First-principles data

Q: What does PBEsol give for Li2SiWO6 in P4/m?
A: The formation energy is -2.27 eV/atom.

Q: What does SCAN give for Li2CdPb in P-6m2?
A: The volume is 21.8 Å³/atom.
Measurements on Li2CdPb (F-43m) find a volume of 19.97 Å³/atom (diffraction).

Task: estimate the PBE result for Ta2MoC3 in I4/mmm (under uniaxial strain of -3% in the [100] direction).
Answer: volume 10.8 Å³/atom

Q: What does rVV10 give for PbMnCl6 in Pmma (at the lattice parameters of PbTiCl6) (remark: doubtful)?
A: The density of states within about 0.4 eV of the Fermi level is 0.585 states/eV per atom and the spin polarisation near the Fermi level is 51.55 %.

Task: estimate the LDA result for fcc Ir.
Answer: elastic constant C44 293.7 GPa
As measured, it has a C44 of 256 GPa (single crystal, 300 K).

Q: What does PBE give for ScLuO3 in P-3m1?
A: The formation energy is -3.51 eV/atom.

Q: What does PBE give for ScVPSb in P63mc (at 10 GPa)?
A: The change in volume is -7.838 %.

Q: What does PBEsol give for Mo2SSe2Te in P3m1 (P = 8 GPa) (remark: doubtful: the gap is so narrow that the bands may be crossed or inverted)?
A: The calculated band gap is 0.02 eV.